Calculated properties

| Compound | Symmetry | Theory | Volume per atom [Å³/atom] | measured |
|---|---|---|---|---|
| cobalt metal (Co) | R-3m | EAM (force field) | 11.1 | Co (Fm-3m): volume 11.13 Å³/atom (diffraction) |